Calculated properties

SevenNet-0 (machine-learned potential) gives MnNiN (No. 18) (superlattice period 2 + 2) a Voigt–Reuss–Hill shear modulus of 36.40 GPa, a Young's modulus (Voigt–Reuss–Hill average) of 101.5 GPa, a ν_VRH of 0.394, a longitudinal sound velocity v_l (polycrystalline) of 5.361 km/s, a transverse acoustic velocity v_T in polycrystalline form of 2.243 km/s and a θ_D from the mean sound velocity of 353.4 K. TM predicts that a sheet of Ni2SnTe2 (two layers, turned 180°, Te over Ni) has a N(E) within ~0.2 eV of E_F of 0.556 states/eV per atom. BLYP gives Bi2O3 (P-3m1) a c44 of 41.11 GPa, a ν_VRH of 0.378, a longitudinal sound velocity v_l (polycrystalline) of 4.012 km/s, a transverse acoustic velocity v_T in polycrystalline form of 1.778 km/s and a θ_D from the mean sound velocity of 233.7 K. In experiments on Bi2O3 (α, P21/c), the Debye temperature is 316 K. HSE predicts that 1T-chromium ditelluride has a calculated electronic band gap of 0.0 eV. GGA-PBEsol predicts that MoSi2-type TaNi₂ has a heat of formation of -0.3 eV/atom. PBEsol+SOC predicts that Mg₂LaSmCu₄ (No. 187) (superlattice period 1 + 1) has a N(E) within ~0.4 eV of E_F of 1.392 states/eV per atom, a maximum local spin moment of 5.378 Bohr magnetons and a largest single-atom μ_orb (magnitude) of 2.031 Bohr magnetons. LDA predicts that In2SeS (P4/mmm) (1 + 1 superlattice) has a N(E) within ~0.4 eV of E_F of 0.442 states/eV per atom. LDA predicts that chalcopyrite magnesium silicon arsenide (remark: doubtful: it includes the strain energy of another functional's geometry) has a heat of formation of -0.3 eV/atom. revTPSS gives CrV₂C (No. 63) a N(E) within ~0.4 eV of E_F of 0.677 states/eV per atom. HSEsol predicts that a sheet of Po3Bi2 has a calculated minimum direct band gap of 0.992 eV. r²SCAN gives CoPdB₂ (No. 14) (superlattice period 2 + 2) a bulk modulus B of 257 GPa. r²SCAN gives Ba2PtCuBiSb (P3m1) (2 + 2 superlattice) a mass per unit volume of 7.836 g/cm3, a ⟨d_NN⟩ of 2.973 Å, an a-axis lattice constant of 4.633 Å, a c lattice constant of 19.70 Å, a mean nearest-neighbour (NN) distance of antimony for a coordination number of 3 of 2.675 Å and a mean nearest-neighbour (NN) distance of bismuth for a coordination number of 3 of 2.678 Å. vdW-DF predicts that NbMoN₂ (No. 194) has a cell volume per atom of 11 A^3/atom. r²SCAN predicts that ordered EuZn₂Si₁.₅Ge₀.₅ (No. 38) has a N(E) within ~0.4 eV of E_F of 0.462 states/eV per atom, a spin polarization near the Fermi level of 61.15 % and a maximum local spin moment of 6.879 Bohr magnetons. r²SCAN gives KNaTe (P4/nmm) an electron effective mass of 0.25 m_0. HSE gives orthorhombic perovskite potassium niobium oxide an electron effective mass of 0.53 m_0. r²SCAN predicts that InSn (No. 164) (superlattice period 4 + 4) (remark: doubtful: the k-mesh, or the interpolation on it, may be too coarse) has a ⟨d_NN⟩ of 3.337 Å, an a-axis lattice constant of 3.353 Å and a c lattice constant of 21.92 Å. HSE gives ordered Cd₀.₅Hg₀.₅SnSe (No. 49) (superlattice period 1 + 1) (remark: doubtful) a N(E) within ~0.4 eV of E_F of 0.133 states/eV per atom. r2SCAN+rVV10 gives a nanosheet of Mn₂Ga₂Se₅ (remark: not the ground state) a total magnetic moment per atom of 1.1 μB per atom. RPA@r2SCAN predicts that W₄Cr (No. 166) has a heat of formation of 0.0 eV/atom. OFR2 gives a nanosheet of Ta₂CSeTe (2L, parallel, top-layer Te over bottom-layer C) (remark: doubtful) a work function Φ of 5.0 eV. GGA-PBEsol predicts that Sr₂CeZrN₄ (No. 10) (superlattice period 1 + 1) has an orientationally averaged effective hole mass (harmonic average) of 0.407 m_0. HLE17 predicts that ZrTiTaVN2 (Pma2) (2 + 2 superlattice) has a calculated electronic band gap of 0.0 eV. rev-vdW-DF2 predicts that Pt3Rh3Mg4In2 (P4/mmm) (1 + 1 superlattice) (remark: doubtful: it includes the strain energy of another functional's geometry) has a heat of formation of -0.6 eV/atom. optB86b-vdW gives TaAl₂ (No. 62) a N(E) within ~0.4 eV of E_F of 0.397 states/eV per atom. mBJ gives scandium niobate (No. 18) a calculated electronic band gap of 3.4 eV. When ScNbO4 (monoclinic wolframite-type, P2/c) is measured, the band gap is 4.8 eV (powder, UV-vis diffuse reflectance). r²SCAN predicts that BaCu₃Si (No. 129) has a heat of formation of -0.1 eV/atom. r²SCAN gives NbAgIrCu (No. 47) a heat of formation of 0.1 eV/atom. r²SCAN gives LaGaSe₂ (No. 31) an electron effective mass of 0.66 m_0. r²SCAN predicts that PtAuAl (No. 67) (superlattice period 2 + 2) has a mass per unit volume of 14.94 g/cm3, a ⟨d_NN⟩ of 2.574 Å, an a-axis lattice constant of 4.240 Å, a lattice parameter b of 10.32 Å, a c lattice constant of 8.514 Å and a mean nearest-neighbour (NN) distance of gold for a coordination number of 14 of 2.951 Å. LDA gives Zr₈FeNiCo₂ (No. 89) (superlattice period 1 + 1) a N(E) within ~0.4 eV of E_F of 1.187 states/eV per atom. r²SCAN predicts that TaMnO₂F₄ (No. 123) (superlattice period 2 + 2) (remark: not the ground state) has a cell volume per atom of 15 A^3/atom.